{"formula": "potassium zinc cobalt oxide (K₂ZnCoO₄)", "sg": "Pc, #7", "xc": "DFT-HSE06", "calculated direct gap E_g^dir [eV]": 2.96}
{"formula": "MgGeO₃", "sg": "Pnma, #62", "xc": "DFT-HSE06", "calculated direct gap E_g^dir [eV]": 4.70, "measured": "MgGeO3 (Pbca): optical gap 5.68 eV (polycrystal, 295 K, diffuse reflectance)"}
{"formula": "coesite (SiO₂)", "sg": "C2/c, #15", "xc": "DFT-HSE06", "calculated direct gap E_g^dir [eV]": 7.91, "measured": "SiO2 (P42/mnm): optical gap 8.75 eV (single crystal, 290 K, optical absorption threshold)"}
{"formula": "La₂MgSiO₆", "sg": "R-3, #148", "xc": "HSEsol", "calculated direct gap E_g^dir [eV]": 5.63, "crystallographic density D_x [g/cm³]": 6.59, "energy above the lowest-energy combination of other phases [meV per atom]": 14}
{"formula": "Sr₂ScAsO₆", "sg": "Fm-3m, #225", "xc": "DFT-HSE06", "calculated direct gap E_g^dir [eV]": 5.33}
{"formula": "Ba₄Sb₂Te", "sg": "Pbam, #55", "xc": "DFT-HSE06", "calculated direct gap E_g^dir [eV]": 0.66, "calculated E_g^SOC [eV]": 0.56}
{"formula": "Ta₄Si₂Te₅S₃", "sg": "P1, #1", "xc": "DFT-HSE06", "calculated direct gap E_g^dir [eV]": 0.50}
{"formula": "Mg3In4N6", "sg": "P-3m1", "xc": "DFT-HSE06", "calculated direct gap E_g^dir [eV]": 0.11}
{"formula": "Cd2Si2SbAs3", "sg": "C2", "xc": "DFT-HSE06", "calculated direct gap E_g^dir [eV]": 1.12, "calculated E_g^SOC [eV]": 1.05}
{"formula": "Sr₃LaAlNb₄SiO₁₄", "sg": "P2₁, #4", "xc": "DFT-HSE06", "calculated direct gap E_g^dir [eV]": 2.50}
{"formula": "NaGeP", "sg": "P6₃mc, #186", "xc": "DFT-HSE06", "calculated direct gap E_g^dir [eV]": 1.98}
{"formula": "Ga₃AlSbAs₃", "sg": "Pmm2, #25", "xc": "DFT-HSE06", "calculated direct gap E_g^dir [eV]": 1.08, "calculated E_g^SOC [eV]": 0.99, "crystallographic density D_x [g/cm³]": 4.97, "energy above the lowest-energy combination of other phases [meV per atom]": 23}
{"formula": "Ca₄(SH)(OH)₇", "sg": "P3m1, #156", "xc": "DFT-HSE06", "calculated direct gap E_g^dir [eV]": 5.19}
{"formula": "SrCaYTaO₆", "sg": "P-1, #2", "xc": "DFT-HSE06", "calculated direct gap E_g^dir [eV]": 5.62, "calculated E_g^SOC [eV]": 5.53}
{"formula": "barium platinum oxide (Ba₃PtO₄)", "sg": "Pmm2, #25", "xc": "DFT-HSE06", "calculated direct gap E_g^dir [eV]": 1.58, "calculated E_g^SOC [eV]": 1.47}
{"formula": "beryllium nitride (Be₃N₂)", "sg": "R-3c, #167", "xc": "DFT-HSE06", "calculated direct gap E_g^dir [eV]": 5.58, "measured": "Be3N2 (Ia-3): band gap 3.8 eV (film, ellipsometry)"}